Calculated properties

LiCuO2 (P21/c, #14) by r2SCAN+U+rVV10 => V/N 8.8 Å3/atom
AuCu3-type ScIn3 (Pm-3m) by r²SCAN => bulk modulus 65 GPa
La3AlC (Imma, #74) by r²SCAN => D_calc 5.35 g/cm3, decomposition energy (negative if stable) 28 meV/atom, atomization energy per atom 4.89 eV atom⁻¹, total DOS at the Fermi energy 0.36 per eV per atom
YPd5Bi2 (I4/mmm, #139) by r²SCAN => D_calc 10.02 g/cm3, decomposition energy (negative if stable) 54 meV/atom, atomization energy per atom 4.19 eV atom⁻¹, total DOS at the Fermi energy 0.38 per eV per atom
Li2Pt2Ti2O9 (P-1, #2) by r²SCAN => V/N 10.6 Å3/atom
Zn6Ti13O32 (R3, #146) by HSE06 => computed minimum direct band gap 4.90 eV, D_calc 4.29 g/cm3, decomposition energy (negative if stable) 34 meV/atom
La3MoN5 (I4/mcm, #140) by r²SCAN => computed energy band gap 1.00 eV
GdCrO4 (I41/amd) by r²SCAN => shear modulus 46 GPa, Young's modulus (Y) 124 GPa
Li4BaSrCaSi2N6 (C2, #5) by r²SCAN => bulk modulus 97 GPa
OsIrSiP7(21-1) surface (Pc, #7) by r²SCAN (remark: may be polar) => surface energy γ 1.41 J/m2
TaFeAl (Imma, #74) by r²SCAN => r.m.s. velocity on the Fermi surface 2.09 10⁵ m/s, plasma energy along the a direction 1.79 eV, ω_p (E ∥ b) 1.78 eV, unscreened plasma frequency along c 2.07 eV
NaScSnN2 (P63mc, #186) by HSE06 => computed energy band gap 1.75 eV
Cu3Ti2Nb2O12(100) surface (Pn-3, #201) by r2SCAN+U => VBM depth below vacuum 7.02 eV
Mn2GaB2 (Cmmm, #65) by r²SCAN => V/N 9.9 Å3/atom
Sc3RhS6 (C2/c, #15) by r2SCAN+D4 => V/N 19.9 Å3/atom
In5As4P (P21) by r²SCAN => V/N 27.9 Å3/atom
Sc5ZrN4(001) surface (F222, #22) by r2SCAN+rVV10 => surface energy γ 2.21 J/m2
Zr3Ru4Bi (P4/mmm) by r2SCAN+rVV10 (remark: the magnetic order is undecided) => largest local moment 0.30 Bohr magnetons, saturation magnetization 0.07 T, abs(P(E_F)) 81 %, energy change from FM to the most stable non-FM ordering 9 meV per magnetic atom
perovskite LaZrO2N by a fit to the RPA's screening (on r2SCAN's bands) => inverse screening radius 1.42 Å⁻¹
ThB2O5 (P3121, #152) by r²SCAN => shear modulus 109 GPa, Young's modulus (Y) 280 GPa
CaCu2O2(100) surface (I41/amd, #141) by r²SCAN (remark: may be polar) => surface energy γ 0.98 J/m2
Zr3SiO8 (I-42m, #121) by r²SCAN => bulk modulus 228 GPa
MgCl2·2H2O (C2/m, #12) by GW (G0W0 from r2SCAN) => computed energy band gap 8.96 eV
GdBi17Te17Se18S (P1, #1) by r2SCAN+rVV10 => V/N 31.4 Å3/atom
GaAlCr2O6 (R3) by HSE06 => total magnetic moment per atom 0.60 μB/atom
Mg2TeSe (P63/mmc, #194) by r2SCAN+rVV10 => total magnetic moment per atom 0.00 μB/atom
Bi2Ge2O7 (I-42d, #122), Ga_Ge by r2SCAN, against HSE06's band edges => defect donor level below the conduction band edge 2.44 eV, dopant acceptor level above the VBM 0.87 eV, deepest defect transition level, from the nearer of the VBM and CBM 0.87 eV
ThHf7C8 (Fm-3m, #225) by LDA => E_f -0.79 eV atom⁻¹
ScVO4 (Cmcm, #63) by HSE06 => V/N 13.1 Å3/atom; vs observed: ScVO4 (I41/amd): volume 11.72 Å³/atom (diffraction)
CdInAlGeN4 (Pc, #7) by r2SCAN+rVV10 => shear modulus 82 GPa, Young's modulus (Y) 212 GPa
In32GeBi30Te (Pmm2) by r2SCAN+rVV10 => computed energy band gap 0.00 eV
ScTiPd2Sn2(112) surface (P-4m2, #115) by LDA => work function 4.38 eV